Calculated properties

| Crystal | Symmetry | System | Functional | Remark | Volume [Å³ per atom] | experiment |
|---|---|---|---|---|---|---|
| MoCr4In | F-43m | - | r²SCAN+rVV10 | - | 13 | - |
| CrReV8 | C2/m, #12 | - | PBEsol | - | 13 | - |
| Cu3Sn2Sb | P4/mmm | - | PET-OMat-S (machine-learned potential) | - | 19 | - |
| BaHfO8Sb2 | C2/m, #12 | - | PBEsol | - | 17 | - |
| CoSn2 | I4/mcm | +3% uniaxial strain along [100] | SevenNet-0 (machine-learned potential) | - | 19 | unstrained CoSn2 (I4/mcm): volume 18.42 Å³/atom (diffraction) |
| UMn4Al8 | I4/mmm | - | LDA | doubtful | 14 | volume 15.17 Å³/atom (diffraction) |
| CoIn2O6Ti | R3, #146 | (0001) in-plane biaxial strain of +2.25% | PBEsol | - | 12 | - |
| GeSi11 | P31m | - | GFN1-xTB (tight binding) | - | 22 | - |
| HfRe2S3Se2Te | Cm, #8 | - | r²SCAN+rVV10 | - | 21 | - |
| Ru2RhNi2Ga5 | R-3m | -1% uniaxial strain along [0001] | PET-OMat-S (machine-learned potential) | - | 13 | - |
| PbPt6Ta | Amm2, #38 | (100) in-plane biaxial strain of +0.5% | EAM (force field) | doubtful: it relaxed to a cell whose proportions differ from the given one's by over 8% | 18 | - |
| Co2FeMnPt8 | P-31m, #162 | - | MACE-MPA-0 (machine-learned potential) | - | 15 | - |